Calculated properties

Ti3S2Se4 in P-3m1, #164 | LAK | calculated band gap: 0.00 eV
NbRhPb in F-43m, #216 | DFT (PBEsol) | lowest optical phonon at the zone centre (negative if imaginary): 161.9 cm⁻¹ | birefringence (extraordinary less ordinary index): 0.000
Hf4CoP in I422 | HISS | calculated band gap: 0.00 eV
In2PAs in P-4m2, #115 | PBE0 | calculated band gap: 1.50 eV
Sn2CGe in P3m1, #156 | HSEsol+SOC | calculated band gap: 0.00 eV
Ti2Pt in I4/mmm | DFT (r2SCAN) | lowest optical phonon at the zone centre (negative if imaginary): 142.5 cm⁻¹ | resistivity from phonons at 300 K (in the basal plane): 16.66 μΩ cm | resistivity from phonons at 300 K (along c): 28.00 μΩ cm | electron-phonon coupling constant λ: 0.437 | electrons' mean free path at 300 K: 5.795 nm
Eu2Pd4AsP3 in Amm2, #38 | DFT (PBEsol) | lattice constant a: 5.898 Å | lattice constant b: 5.867 Å | lattice constant c: 9.863 Å | density: 8.734 g/cm³ | mean distance to the nearest neighbour: 2.505 Å
Zr3TiSe2Te6 in P2/m, #10, (001) plane strained biaxially by +1% | DFT (LDA) | density of states within about 0.4 eV of the Fermi level: 0.390 states/eV per atom
ZnTl2 in I4/mcm | PET-OMat-S (machine-learned potential) | volume: 26.1 Å³ per atom
Ti2InN MAX phase | MACE-MPA-0 (machine-learned potential) | volume: 14.6 Å³ per atom
Mo2ReSSe5 in Cm, -0.8% biaxial strain in the (001) plane | HSE06+D3(BJ) | volume: 18.0 Å³ per atom
RbNaSc2S4 in P-6m2, #187 | PET-OMAD-S (machine-learned potential) | lowest optical phonon at the zone centre (negative if imaginary): 55.14 cm⁻¹
AlNbO4 in I4_1md, #109 | DFT (LDA) (remark: doubtful: it includes the strain energy of another functional's geometry) | formation energy: -3.16 eV per atom
NiAl2 in P2_1/m, #11 | hybrid DFT (HSE06) | calculated band gap: 0.00 eV
ScNiAl in P-62m, #189 | DFT (r2SCAN) | density of states within about 0.2 eV of the Fermi level: 0.757 states/eV per atom
O3-NiO2 | RPA@r2SCAN | formation energy: -0.71 eV per atom
Ta10MoW in C2/m, #12, (001) plane strained biaxially by -1.5% | PET-MAD-S 1.6 (machine-learned potential) | volume: 17.4 Å³ per atom
Y2S3 in C2/m | DFT (r2SCAN) | lowest optical phonon at the zone centre (negative if imaginary): 86.10 cm⁻¹
SrAu2SiSSe3 in P1, #1 | DD-RSH-CAM+SOC | calculated band gap: 2.16 eV
PdAuNi2Sn8 in I4/mmm, #139 | AM05 | density of states within about 0.4 eV of the Fermi level: 0.421 states/eV per atom | energy of mixing from PdNiSn4 and AuNiSn4 in the P4/mmm structure: 1.574 meV/atom
MoTi5N6 in P4/mmm, #123 | GFN1-xTB (tight binding) | elastic constant C11: 323.3 GPa | elastic constant C12: 191.7 GPa | elastic constant C13: 143.6 GPa | elastic constant C33: 352.4 GPa | elastic constant C44: -111.8 GPa
Hf2ZrTi3N6 in C2/m, #12, at 3 GPa | PBEsol+DMFT | largest lasting moment of a d shell in the paramagnet: 0.105 μB | largest instantaneous moment of a d shell: 1.438 μB | mass enhancement of the quasiparticles: 1.148
Al6NP4As in P3m1 | DFT (r2SCAN) | hole mass (harmonic mean over directions): 0.376 m_e
La2RhGa in Amm2 | PBEsol+DMFT | calculated band gap: 0.00 eV
Y6Ag3AuIn2 in I4mm | DFT (PBEsol) | calculated band gap: 0.00 eV
La2PdCu in Fm-3m | r2SCAN+SOC | formation energy: -0.44 eV per atom
ScAg3As2O8 in C2/m, #12 | vdW-DF-C09 (remark: doubtful: it includes the strain energy of another functional's geometry) | formation energy: -1.31 eV per atom
Li3Ga in Fm-3m, #225 | DFT (PBEsol) | volume: 15.5 Å³ per atom
Cs2LiTlCl6 in Fm-3m, #225 | DFT (r2SCAN) | volume: 28.5 Å³ per atom
PtIn2 in Fm-3m, +1.2% biaxial strain in the (111) plane | LAK | volume: 23.5 Å³ per atom [observed: unstrained PtIn2 (Fm-3m): volume 21.37 Å³/atom (diffraction)]
Nb3MoCN2 in Immm, #71 | r2SCAN+rVV10 | calculated band gap: 0.00 eV
V6SnGe in Pm-3 | TM | density of states within about 0.4 eV of the Fermi level: 1.308 states/eV per atom | energy of mixing from V3Sn and V3Ge in the Pm-3n structure: 22.84 meV/atom